When monoclinic CaCu2SiTe3S (#7) is calculated with M06-SX, the theoretical smallest direct gap is 2.496 eV and the median energy of the optical transitions is 5.238 eV.
We ran GW (G₀W₀@r2SCAN) on monoclinic C10H12N2 (#9) (under 0.5 GPa pressure) and found that its theoretical smallest direct gap is 5.009 eV.
When tetragonal K2HfBr5I (#107) is calculated with M11, the theoretical smallest direct gap is 8.718 eV and the median energy of the optical transitions is 14.17 eV.
When tetragonal Na3TaSe4 (#121) is calculated with HSEsol, the theoretical smallest direct gap is 3.396 eV.
When tetragonal CaMgGe2P4 (#82) (lattice fixed to that of CaMgSi2P4) is calculated with DD-RSH-CAM, the theoretical smallest direct gap is 1.412 eV.
We ran PBEsol0 on cubic Rb2PdH6 (#225) (+1% biaxial strain in (001), no Poisson relaxation) and found that its theoretical smallest direct gap is 5.207 eV, its energy relative to the unstrained cell is 0.366 meV/atom and its mean in-plane stress, positive in tension is 0.348 GPa.
Measurements on unstrained BaMgF4 (Cmc21) find an optical gap of 9.5 eV (absorption onset from transmission and excitation spectra). When orthorhombic BaMgF4 (#63) (ε_[010] = +2%, uniaxial) is calculated with DFT-HSE06, the theoretical smallest direct gap is 9.152 eV, the energy relative to the unstrained cell is 0.890 meV/atom and the uniaxial stress, positive in tension is 1.241 GPa.
When tetragonal CTe2 (#136) is calculated with DFT (LDA), the theoretical smallest direct gap is 1.203 eV.
Experiment gives GaS (3-layer polytype, R-3m) a band gap of 2.55 eV (film, room-temperature photoluminescence). When rhombohedral GaS (#166) (+2% biaxial strain in (10-10), no Poisson relaxation) is calculated with r2SCAN+rVV10, the theoretical smallest direct gap is 1.978 eV.
We ran DFT-HSE06 on cubic Ba2MgUO6 (#225) and found that its theoretical smallest direct gap is 3.962 eV.
We ran WC on orthorhombic K2Au2HfTe4 (#21) and found that its theoretical smallest direct gap is 0.811 eV.
We ran HISS+SOC on orthorhombic SrPdS2O (#63) (lattice fixed to that of SrNiS2O) (remark: doubtful: it relaxed to a cell whose proportions differ from the given one's by over 8%) and found that its theoretical smallest direct gap is 0.956 eV.
We ran DD-r2SCANH on orthorhombic BeCdZnSe3 (#44) (ε_[010] = -3.6%, uniaxial) and found that its theoretical smallest direct gap is 2.550 eV.
When monoclinic NaTaI6 (#12) ((010) biaxial strain, ε = +1%) is calculated with r2SCANh, the theoretical smallest direct gap is 1.869 eV.
In experiments on Te (P3121), the band gap is 0.34 eV (at 10 K, by optical absorption, on a single crystal). When tetragonal Te (#76) is calculated with rev-vdW-DF2, the theoretical smallest direct gap is 0.511 eV.
We ran sX-LDA on H6SeSBr2 (R3m) (+1% biaxial strain in the (0001) plane) and found that its theoretical smallest direct gap is 5.095 eV.
In experiments on InGa3N4 (alloy, P63mc), the band gap is 2.55 eV (film, 105 nm, 295 K, optical transmission). When rhombohedral InGa3N4 (#160) (lattice fixed to that of InAl3N4) is calculated with DFT-PBEsol, the theoretical smallest direct gap is 0.735 eV.
When MgIn2Se2S2 (C2) is calculated with DFT-HSE06, the theoretical smallest direct gap is 2.351 eV and the hole mass (harmonic mean over directions) is 0.544 m_e.
We ran GW (G₀W₀@r2SCAN) on trigonal InSiO3 (#162) (ε_[1-100] = -3%, uniaxial) and found that its theoretical smallest direct gap is 4.510 eV.
We ran HSE06+D3 on monoclinic O2ClF (#9) and found that its theoretical smallest direct gap is 5.845 eV.
We ran DFT-HSE06 on trigonal MgPbZn4Te6 (#156) (lattice fixed to that of MgHgZn4Te6) and found that its theoretical smallest direct gap is 1.544 eV.
When trigonal Ga2Al2NP3 (#156) is calculated with DFT-HSE06, the theoretical smallest direct gap is 0.918 eV.
When trigonal Hf2SnS4Se2 (#156) is calculated with HSE12s, the theoretical smallest direct gap is 2.129 eV.
We ran HSE06+D3(BJ) on CdBrI (P63mc) (at 4 GPa) and found that its theoretical smallest direct gap is 3.160 eV.